Calculated properties

Formula  Symmetry  Case  Theory  Remark  Result  expt.
ordered PbS$_{0.5}$Se$_{0.5}$  I-42d, #122  -  TASK  -  theoretical E$_{g}$^dir 1.892 eV  PbS0.5Se0.5 (alloy, Fm-3m): band gap 0.33 eV (300 K)
VWRhAg  Pmmm, #47  -  HSE12  -  atomic volume 14.5 Å³ per atom  -
ZrInZn$_{2}$  P4/mmm, #123  -  hybrid DFT (HSE06)  -  minimum optical phonon frequency ω$_{min}$ at the Γ point (imaginary modes negative) 109.5 cm-1  -
AgAlSe$_{2}$  P-4m2, #115  biaxially strained by +1.2% in the (001) plane  DFT (r2SCAN)  -  atomic volume 24.8 Å³ per atom  unstrained AgAlSe2 (I-42d): volume 23.83 Å³/atom (diffraction)
Mn$_{3}$Co$_{4}$Ru$_{2}$Bi$_{3}$  Imm2, #44  -  HSE12s  -  density of states N(E) averaged over approximately E$_{F}$ ± 0.4 eV 0.336 states/eV per atom; spin polarization around the Fermi energy 25.46 %; highest spin moment of any atom 4.427 μ_B  -
La2Rh2Ag  P2/m  -1.2% biaxial strain in the (001) plane  vdW-DF  -  density of states N(E) averaged over approximately E$_{F}$ ± 0.2 eV 0.552 states/eV per atom  -
Hf$_{2}$ZrS$_{4}$Se$_{2}$  Cm, #8  -  HSE06+D3  -  theoretical band gap E$_{g}$ 1.57 eV  -
VMo$_{5}$Ge$_{2}$  P-4m2, #115  -  MS-B86bl  -  atomic volume 14.7 Å³ per atom  -
r-BN  R3m, #160  +1.5% equibiaxial strain in (0001), other strain components zero  HSE06+BSE  -  binding energy of the first direct exciton 0.822 eV; lowest dipole-allowed exciton energy 5.091 eV; 589 nm refractive index with excitonic contributions included 2.225  unstrained BN (hBN, P63/mmc): exciton binding energy 149 meV (single crystal, optical absorption and cathodoluminescence); unstrained BN (phase not stated): refractive index 2.117 (at 589 nm, 4-coordinate polymorph)
gamma-H$_{4}$NBr  -  ε = +1.5% along [100], all other strain components zero  r²SCAN+D3(BJ)  without LO-TO splitting  highest phonon wavenumber at q = 0 (without LO–TO splitting) 3267 cm-1  unstrained H4NBr (phase II, disordered cubic (CsCl type), P-43m): highest zone-centre phonon 3135 cm⁻¹ (single crystal, 300 K, F2 N-H stretch (nu3), highest Raman-active fundamental, Raman scattering)
AlB2-type MgB$_{2}$  P6/mmm, #191  -  DFT (r2SCAN)  -  density of states N(E) averaged over approximately E$_{F}$ ± 0.4 eV 0.214 states/eV per atom; free-carrier plasma energy averaged over all directions 7.127 eV; unscreened plasma energy in the basal plane 7.256 eV; ħω_p,c 6.863 eV; orientationally averaged ρλ figure of merit 9.232 10⁻¹⁶ Ω m²; bulk resistivity × MFP, basal plane 8.621 10⁻¹⁶ Ω m²  plasma energy 6.3 eV (roughly, along c, from the spectral weight below 1.7 eV, at room temperature, by ellipsometry and reflectivity, on a single crystal), plasma energy 6.3 eV (in the basal plane, 295 K, ellipsometry and reflectivity)
ScHf$_{4}$N$_{4}$  I4/m, #87  -  DFT (PBEsol)  -  compression modulus 223 GPa  -
BeZn$_{2}$S$_{2}$Se  I-4m2, #119  -  DFT (PBEsol)  without LO-TO splitting  highest phonon wavenumber at q = 0 (without LO–TO splitting) 544 cm-1  -
monoclinic Na2ZnSnSTe3  Cm, no. 8  -  PET-OMat-S (machine-learned potential)  -  shear modulus (VRH average) 6.90 GPa; Hill-averaged Young's modulus 18.95 GPa; VRH Poisson's ratio 0.373; polycrystalline longitudinal sound velocity 2.934 km/s; polycrystalline shear wave velocity 1.322 km/s; Debye temperature from elastic constants 137.2 K  -
Sr$_{2}$PtSe  R-3m, #166  cell parameters taken from Ba$_{2}$PtSe  DFT (r2SCAN)  -  mean nearest-neighbor separation 3.257 Å; average Sr-site bond length (6 nearest neighbors) 3.262 Å  -
CaSeO$_{4}$  I4$_{1}$/a, #88  -  revTPSS  doubtful: it includes the strain energy of another functional's geometry  formation enthalpy -1.64 eV/atom  CaSeO4 (phase not stated): formation enthalpy -265.25 kcal/mol, or -1.9171 eV/atom (298 K)
B$_{3}$As$_{2}$Sb  Imm2, #44  biaxially strained by +1.2% in the (010) plane  DFT (r2SCAN)  -  strain energy 4.219 meV atom⁻¹; direction-averaged in-plane stress σ$_{ip}$ (positive for tension) 3.711 GPa  -
Pb$_{2}$BO$_{3}$Br  P321, #150  -  TPSS  -  atomic volume 21.2 Å³ per atom  -
ScFeO3  R-3c  -  DFT (PBEsol)  -  density of states N(E) averaged over approximately E$_{F}$ ± 0.2 eV 0.527 states/eV per atom; spin polarization around the Fermi energy -99.10 %; highest spin moment of any atom 0.841 μ_B  ScFeO3 (R3c): ordered moment 3.71 μB (for Fe, 5 K, neutron powder diffraction)
Na$_{2}$CdSnTe$_{4}$  I-4, #82  -  DFT (PBEsol)  -  atomic volume 37.3 Å³ per atom  -
HfSiO$_{4}$  I4$_{1}$/amd, #141  under +3% shear between [110] and [001]  DFT (PBEsol)  without LO-TO splitting  highest phonon wavenumber at q = 0 (without LO–TO splitting) 1018 cm-1  unstrained HfSiO4 (I41/amd): highest zone-centre phonon 1022 cm⁻¹ (powder, Raman spectroscopy)
La$_{2}$YGa  P4/mmm, #123  cell parameters taken from La$_{2}$YSn  DFT (PBEsol)  doubtful  density of states N(E) averaged over approximately E$_{F}$ ± 0.2 eV 1.143 states/eV per atom  -
Ge$_{3}$SeTe$_{2}$  P3m1, #156  -  PET-OMat-S (machine-learned potential)  -  atomic volume 26.8 Å³ per atom  -
CaAgGaAl$_{2}$  I4mm, #107  -  PET-OMat-S (machine-learned potential)  -  minimum optical phonon frequency ω$_{min}$ at the Γ point (imaginary modes negative) 101.2 cm-1  -
YPdP  P6$_{3}$/mmc, #194  -  hybrid DFT (HSE06)  -  minimum optical phonon frequency ω$_{min}$ at the Γ point (imaginary modes negative) 46.40 cm-1  -
A15 Cr$_{3}$Si  -  -3% equibiaxial strain in (111), other strain components zero  DFT (r2SCAN)  -  density of states N(E) averaged over approximately E$_{F}$ ± 0.2 eV 0.598 states/eV per atom; direction-averaged in-plane stress σ$_{ip}$ (positive for tension) -22.34 GPa  -
AuHSe  Aem2, #39  -  rVV10  -  atomic volume 21.0 Å³ per atom  -
KZn2BO3Cl2  R32  -0.75% biaxial strain in the (0001) plane  DFT (PBEsol)  -  minimum optical phonon frequency ω$_{min}$ at the Γ point (imaginary modes negative) 42.58 cm-1  -
H  P6$_{3}$/mmc, #194  P = 2 GPa  PET-MAD-S 1.6+D3(BJ) (machine-learned potential)  without LO-TO splitting  highest phonon wavenumber at q = 0 (without LO–TO splitting) 4493 cm-1  -
CuBiS$_{2}$  R-3m, #166  -  DFT (r2SCAN)  -  low-frequency dielectric constant 33.6  -
Ga$_{2}$AlSbAs$_{2}$  Cm, #8  -  PET-OMat-S (machine-learned potential)  without LO-TO splitting  highest phonon wavenumber at q = 0 (without LO–TO splitting) 338 cm-1  -
GaSnSe3  P-31m  +1.5% biaxial strain in the (0001) plane  DFT-LDA  -  atomic volume 25.4 Å³ per atom  -